Computed values

orthorhombic Zn2GaO2N [Cmc21] by hybrid DFT (HSE06) => cell volume per atom 11.7 A^3/atom
orthorhombic V3CAs [Cmcm] by DFT (r2SCAN) => cell volume per atom 12.0 A^3/atom; vs experimental value: volume 12.21 Å³/atom (diffraction)